Formula	Space group	System	experiment	Functional	Remark	Result
Nb3Sb	Pm-3n	-	-	WC	-	density of states N(E) averaged over approximately E_F ± 0.2 eV 0.589 states/eV per atom
wurtzite-kesterite copper zinc silicon sulfide	-	-0.5% [100] uniaxial strain	Cu2ZnSiS4 (Pc): a = 6.134 Å (synchrotron powder X-ray diffraction, on the paper's own axes); unstrained Cu2ZnSiS4 (α, orthorhombic): density = 3.964 g/cm³ (X-ray density)	HSE06	-	unit-cell parameter a 6.113 angstrom; b-axis length 6.420 angstrom; lattice parameter c 9.640 angstrom; ρ_calc 3.957 g/cm^3; average distance from each atom to its closest neighbor 2.203 angstrom; shortest bond length from Cu to its first coordination sphere 2.305 angstrom
Li2BaCd2Ge2	R-3m	+2% uniaxial strain along [1-100], other dimensions held	-	PBEsol	-	density of states N(E) averaged over approximately E_F ± 0.2 eV 0.263 states/eV per atom; strain energy per atom 2.476 meV per atom; uniaxial stress (+ tensile, − compressive) 1.898 GPa
YbNi2Ge2	I4/mmm	-1.5% [001] uniaxial strain	-	r2SCAN	-	average lateral strain 0.547 %
NiPdIn2	Pmmm	Pmmm atomic arrangement	-	HSE06	doubtful: it includes the strain energy of another functional's geometry	formation energy from the elements -0.45 eV/atom
RbNaAg2Se2	C2/m	-	-	HISS+SOC	-	theoretical band gap E_g 3.00 eV
C3IN	P2_1/m	-	-	DSH	-	theoretical minimum direct band gap 5.756 eV
hexagonal-diamond germanium	-	+1.5% equibiaxial strain in (11-20)	unstrained Ge (Fd-3m): volume = 22.64 Å³/atom (298 K, diffraction)	rSCAN	-	volume 23.5 Å³ per atom
YScN2	R-3m	-	-	PBEsol	-	lowest zone-center optical phonon frequency (negative if imaginary) 174.0 cm-1
MgRh2CoC	P4/mmm	-	-	MS-B86bl	-	net magnetization 0.22 Bohr magnetons per atom
MnFeSi4	P4/mmm	-	-	MACE-MPA-0 (machine-learned potential)	-	volume 12.9 Å³ per atom
Sr2CoN2O8	C2/m	at 8 GPa	-	HSE06	-	theoretical band gap E_g 3.42 eV
cadmium selenide	P6_3/mmc	-	CdSe (P63mc): bulk modulus = 55 GPa	PBEsol	-	compression modulus 71 GPa
lanthanum zirconate	C2/m	-	-	DD-PBE0	-	theoretical band gap E_g 6.45 eV
Pd2Pb	P6_3/mmc	+2% equibiaxial strain in (0001)	-	SevenNet-l3i5 (machine-learned potential)	-	volume 19.1 Å³ per atom
CrMnPt4Al2	P4mm	-	-	HSE06	-	density of states N(E) averaged over approximately E_F ± 0.4 eV 0.260 states/eV per atom; highest spin moment of any atom 4.263 μ_B